Simulation summary

DFT-PBEsol predicts that a (010) film of CdAs (about 8 Å thick, with P for the outermost As) has an electron affinity of 4.11 eV.

PBE+D3(BJ) predicts that a sheet of 1T-HfSe$_2$ (2-layer stack) has an ionization energy of 5.45 eV.

DFT-PBEsol predicts that the MgSiO$_3$ (100) surface [C2/m] (5.2 Å thick film) has an electron affinity of 3.42 eV.

DFT-PBEsol predicts that the (11-20) surface of TiTaSi2 [P-6m2] (8.7 Å film) has a density of states within about 0.2 eV of the Fermi level of 0.663 states/eV per atom.

DFT-PBEsol gives the hexagonal GaP (11$\bar{2}$0) surface (3.8 Å thick film) a surface energy of 0.66 J/m². Experimentally, GaP (zinc-blende, F-43m) has a surface energy of 1.9 J/m² ((110) face).

r2SCAN+SOC gives In at the Ga position (InGa) (site 3 of 5) in Ga$_5$PAs$_4$ [Cm] (1 of 15 replaced) (remark: doubtful: it includes the strain energy of another functional's geometry) a substitution energy of 0.32 eV.

DFT-r2SCAN gives Pd at the Ru position (PdRu) (next to 4 Al, 4 Ru and 4 Ti) in Ti$_2$Ru$_3$Al$_3$ [P$\bar{4}$m2] (1 of 12 replaced) a density of states within about 0.4 eV of the Fermi level of 0.587 states/eV per atom.

DFT-PBE gives the (110) surface of orthorhombic tridymite (SiO2) [C2221] (4.4 Å film) an ionization energy of 8.47 eV. Experiment gives SiO2 (amorphous) an ionisation energy of 9.4 eV.

DFT-PBE gives In3GaAs2Sb2 [P3m1] a formation energy of -0.17 eV per atom.

vdW-DF-C09 predicts that HfSnS2Se2 [Pm] (remark: doubtful: it includes the strain energy of another functional's geometry) has a formation energy of -0.99 eV per atom.

DFT-PBE predicts that the TiNbSi$_4$ (010) surface [Amm2] (5.3 Å thick film) has a mean distance to the nearest neighbour of 2.495 Å, a distance between the film's outermost nuclei of 3.826 Å and a shortest distance between two atoms of 2.381 Å.

vdW-DF-cx predicts that a sheet of Hf$_2$TiSnS$_8$ [Cm] (number of layers: 1) has a computed smallest direct gap of 0.858 eV.

DFT-PBEsol predicts that In at the Au position (InAu) in ScAuSi [P$\bar{6}$m2] (1 of 8 replaced) has a density of states within about 0.4 eV of the Fermi level of 0.390 states/eV per atom.

r2SCAN+SOC gives TiTaNb2C4 [P4mm] a density of states within about 0.2 eV of the Fermi level of 0.332 states/eV per atom.

DFT-PBEsol predicts that Zn at the Pd position (ZnPd) (12-fold site) in Pd$_5$CdAs [P4/mmm] (Zn doping level: 20%) has a density of states within about 0.4 eV of the Fermi level of 0.335 states/eV per atom.

DFT-PBE gives the Co$_2$NiSi$_6$ (100) surface [Immm] (3.8 Å thick film) a surface energy of 1.51 J/m².

DFT-PBEsol predicts that the rock salt ScN (001) surface [Fm$\bar{3}$m] (13.5 Å thick film) has a work function of 3.64 eV.

PBE+D3(BJ) gives a neutral Ta vacancy defect (VTa) in TaWS$_2$Se$_2$ [P3m1] (supercell size: 24 atoms) a mean outward shift of the defect site's first shell of neighbours of 0.026 Å and a largest shift of a host atom of 0.138 Å.

DFT-PBE predicts that CeRuPO [P4/nmm] has a magnetic moment of 0.25 μB per atom. Experiment gives CeRuPO (P4/nmm) a saturation moment per atom of 0.1075 μB (tetragonal ZrCuSiAs type, single crystal, along c, 2 K, SQUID magnetization).

PBE+D3(BJ) gives BiNbCl8 [P2] a volume of 28.8 Å³ per atom.

DFT-PBE predicts that the InGaSbAs (11$\bar{2}$0) surface [P3m1] (8.7 Å thick film) has an electron affinity of 3.93 eV.

optB88-vdW predicts that LaScNb$_2$O$_8$ [Cm] (remark: doubtful) has an electron effective mass of 1.56 electron masses.

PBE0 predicts that Ag at the Zn position (AgZn) in sphalerite (ZnS) (Ag doping level: 25%) has a computed widest gap near the Fermi level of 2.997 eV and a computed gap between filled and empty levels of 0.000 eV. When undoped ZnS (F-43m) is measured, the band gap is 3.7 eV (295 K, optical transmission).

DFT-PBEsol gives NbWTa$_2$S$_6$Se$_2$ [Pm] a density of states within about 0.4 eV of the Fermi level of 0.519 states/eV per atom.